compound; symmetry; system; experiment; functional; remark; result
intermetallic NbTa₈; I4/mmm; -; -; PBEsol; -; volume 17.7 Å³/atom
P1 S15 Se14 Sn12 Ti3; P31m; -; -; rVV10; -; calculated gap between filled and empty levels 0.000 eV
cubic BaNbO₃; -; Mn_Nb defect, doped with 12.5% manganese; -; r2SCAN+rVV10; -; "density of states within about 0.4 eV of the Fermi level 0.237 states/eV per atom; spin polarisation near the Fermi level -20.65 %; largest spin moment on one atom 4.237 μB"
(110)-oriented intermetallic NiCuZnAl surface; F-43m; 8.2-Å-thick slab; -; r2SCAN; -; "mean distance to the nearest neighbour 2.458 Å; distance between the film's outermost nuclei 6.314 Å; shortest distance between two atoms 2.408 Å"
MgPd7As2Te2; I4/mmm; Cl substituting for Te, 1 in 4; -; PET-MAD-S 1.6 (machine-learned potential); -; substitution energy -0.04 eV
Ge8S3Se3Te2; Cm; sheet, 1 layer; -; HISS; -; calculated smallest direct gap 1.896 eV
LaCoIrGe2; I-4m2; -; -; HSE06; -; calculated band gap 0.00 eV
silver mercury aluminum sulfide AgHg₂AlS₄; Ama2; -; -; PET-OMat-S (machine-learned potential); -; "shear modulus (Hill average) 10.68 GPa; Young's modulus (Hill average) 29.62 GPa; highest zone-centre vibration of the computed cell 395.6 cm⁻¹; Poisson's ratio (Hill average) 0.387; longitudinal speed of sound in a polycrystal 3.211 km/s; transverse speed of sound in a polycrystal 1.377 km/s"
thallium gallium oxide TlGaO₂; Ima2; -; -; PBEsol; -; bulk modulus 72 GPa
Ba4 O12 Ru2 Ta1 Zr1; R-3m; -; -; HSE06; -; calculated band gap 0.00 eV
Ga7AlN5As3; Cm; neutral Ga-on-As antisite (site 1 of 3), 32-atom cell; -; HISS; -; density of states within about 0.4 eV of the Fermi level 0.060 states/eV per atom
zirconium nitride Zr₅N₂; P-1; -; -; r2SCAN; -; density of states within about 0.4 eV of the Fermi level 0.635 states/eV per atom
Nb2WAlC2; P63mc; Sn substituting for Al, 1 in 8; -; TM; doubtful: it includes the strain energy of another functional's geometry; substitution energy 0.49 eV
Pb2Ti4O9F2; C2/m; -; optical gap = 3.0 eV (at an unstated temperature, by diffuse reflectance spectroscopy); PBEsol; -; "calculated widest gap near the Fermi level 2.357 eV; calculated gap between filled and empty levels 2.357 eV"
yttrium zirconium arsenide YZrAs; I4/mmm; (100) facet, 4.0-Å-thick slab; -; r2SCAN; -; surface energy 1.46 J/m2
(100)-oriented intermetallic YPd₂Sn₂ surface; P4/nmm; 6.6-Å-thick slab; -; PBEsol; -; work function 4.10 eV
As1 Ir4 La2 P3; P-4m2; -; -; r2SCAN+D3(BJ)-ATM; -; density of states within about 0.4 eV of the Fermi level 0.428 states/eV per atom
Pd3Ni; I4/mmm; (100) surface, 7.6 Å film; -; MS1; -; magnetic moment 0.53 μB/atom
(100)-oriented intermetallic Mg₂LaZn₂ surface; I4/mmm; 4.3-Å-thick slab; -; LDA; -; density of states within about 0.2 eV of the Fermi level 1.043 states/eV per atom
Fr3OI; P63/mmc; -; -; PBEsol; -; electron effective mass 0.24 m_e
francium chromium selenide FrCrSe₂; R-3m; -; -; PBEsol; -; formation energy -0.69 eV/atom
titanium hafnium niobium carbide TiHf₂NbC₄; R3m; -; -; BEEF-vdW; -; density of states within about 0.2 eV of the Fermi level 0.241 states/eV per atom
intermetallic CaPtGa; P-6m2; -; -; PET-MAD-S 1.6 (machine-learned potential); -; lowest optical phonon at the zone centre (negative if imaginary) 107.4 cm⁻¹
copper platinum fluoride CuPtF₆; P-1; Cr_Cu defect (site 1 of 2), substitution level 1/6; -; r2SCAN; -; "lattice constant a 4.979 Å; lattice constant b 4.944 Å; lattice constant c 9.629 Å; mean distance from the doped site to its 6 nearest neighbours 1.916 Å; change in volume per atom 1.173 %"